formula, space group, case, method, remark, result, lab value
LaCuOSe, P4/nmm, on the r2SCAN structure, DD-r2SCANH with spin-orbit coupling, -, calculated least direct gap 2.80 eV, band gap 2.8 eV (ZrCuSiAs type)
orthorhombic calcium bromide, -, -, r2SCAN+rVV10, -, lattice constant a 6.497 Å; lattice constant b 6.896 Å; lattice constant c 4.299 Å, "a = 6.584, b = 6.871, c = 4.342 Å (diffraction, on the paper's own axes)"
antifluorite magnesium plumbide, -, -, HSE06 hybrid DFT, -, calculated band gap 0.17 eV, -
TiMn2, P63/mmc, -, SCAN, -, formation energy -0.15 eV/atom, "formation enthalpy -87 kJ/mol (give or take 0.023, at 298 K, by drop calorimetry)"
rubidium chlorate (RbClO3), #160, -, vdW-DF-cx, without LO-TO splitting, highest zone-center phonon frequency 889 cm-1, -
wolframite-type magnesium tungstate, -, -, PBE+D3, -, highest phonon at Γ with LO-TO splitting 897 cm⁻¹, -
Nb2CAs MAX phase, #194, -, HSE06+D3, -, lattice constant a 3.267 Å; lattice constant c 11.744 Å, "a = 3.31, c = 11.9 Å (MAX phase)"
modified-fluorite ruthenium(IV) oxide, -, -, r2SCAN0, -, volume 9.4 Å³/atom, RuO2 (P42/mnm): volume 10.46 Å³/atom (diffraction)
lithium azide (LiN3), #12, -, HSE06+D3, -, isotropic shear modulus 18.7 GPa; isotropic Young's modulus 48.5 GPa; isotropic Poisson's ratio 0.295; elastic constant C11 74.3 GPa; elastic constant C12 21.6 GPa; elastic constant C13 14.9 GPa, -
antifluorite sodium oxide, -, -, r2SCAN meta-GGA, -, volume 13.8 Å³/atom, volume 14.25 Å³/atom (diffraction)
sursassite (Mn2Al3Si3O14H3), -, -, B3LYP, -, volume 9.3 Å³/atom, volume 9.33 Å³/atom (diffraction)
rhombohedral chromium tribromide, -, -, PBE+D3, D3 may have made this false, highest phonon at Γ with LO-TO splitting 302 cm⁻¹, -
Mn2BaP2, #139, -, DFT-LDA, -, spin moment of Mn 1.11 μB, "ordered moment 4.2 μB (ThCr2Si2-type tetragonal, powder, for Mn, neutron diffraction)"
orthorhombic potassium thioantimonate, -, -, SCAN, -, lattice constant a 10.657 Å; lattice constant b 11.351 Å; lattice constant c 7.677 Å, "a = 10.712, b = 11.289, c = 7.705 Å (diffraction, on the paper's own axes)"
orthorhombic lanthanum gallate, #62, r2SCAN-optimized structure, r2SCAN with independent particles and HSE06's gap, -, electronic permittivity 4.26, -
monoclinic nickel tungstate, -, -, r2SCANh, -, lattice constant a 4.588 Å; lattice constant b 5.654 Å; lattice constant c 4.892 Å; cell angle β 89.87 degrees, "a = 4.6, b = 5.666, c = 4.912 Å (powder X-ray diffraction, on the paper's own axes)"
C15 Bi2Cs, -, -, r2SCANh, -, Debye temperature 113 K, "Debye temperature 123 K (single crystal, calorimetric, low-temperature specific heat)"
dicopper antimonide (Cu2Sb), #129, -, "r2SCAN+rVV10, corrected for spin-orbit coupling", -, formation energy 0.03 eV/atom, formation enthalpy -2.75 kcal/mol
CsVO3, Pbcm, -, rVV10, -, lattice constant a 5.408 Å; lattice constant b 12.131 Å; lattice constant c 5.824 Å, "a = 5.393, b = 12.249, c = 5.786 Å (diffraction, on the paper's own axes)"
Rb3Sb2Br9, #164, -, r2SCAN meta-GGA, -, formation energy -1.29 eV/atom, -
zinc-blende indium antimonide, -, -, BEEF-vdW, -, bulk modulus 34 GPa, bulk modulus 46.9 GPa
YAlO3, Pnma, -, PBE0, -, electronic permittivity 3.69, "electronic permittivity 3.677 (orthorhombic distorted perovskite (Pbnm), single crystal, along a, 300 K, spectroscopic ellipsometry)"
Cu3SbSe4, #121, -, rVV10, -, elastic constant C33 73.1 GPa; elastic constant C44 25.0 GPa; elastic constant C66 22.8 GPa, -
olivine-type beryllium aluminate, -, -, RPBE, -, formation energy -2.74 eV/atom, "formation enthalpy -2301 kJ/mol (298 K, Kubaschewski's thermochemical tables)"
Hg6Cs2S7, #102, -, r2SCAN0, -, volume 27.7 Å³/atom, "volume 27.62 Å³/atom (215 K, diffraction)"
NiYC2, #38, -, BLYP, -, volume 12.8 Å³/atom, -
Co3O4, Fd-3m, -, B3LYP, -, formation energy -1.56 eV/atom, formation enthalpy -892 kJ/mol (cubic)
lithium calcium aluminum fluoride (LiCAF), -, -, rev-vdW-DF2, -, bulk modulus 70 GPa, -
Al2Li3, #166, -, DFT-LDA, -, lattice constant a 4.372 Å; lattice constant c 13.780 Å, "a = 4.482, c = 14.18 Å (powder X-ray diffraction)"
full-Heusler SnTiCo2, -, -, DFT (PBEsol), -, lattice constant a 6.007 Å, a = 6.073 Å (298 K)
potassium triniobate (KNb3O8), #63, r2SCAN-optimized structure, PBE0, -, calculated band gap 4.88 eV, band gap 3.7 eV (powder)
zirconium tetrachloride (ZrCl4), #13, -, DFT (PBE), -, lattice constant a 7.037 Å; lattice constant b 8.335 Å; lattice constant c 6.351 Å; cell angle β 106.58 degrees, "a = 6.361, b = 7.407, c = 6.256 Å (X-ray diffraction, on the paper's own axes)"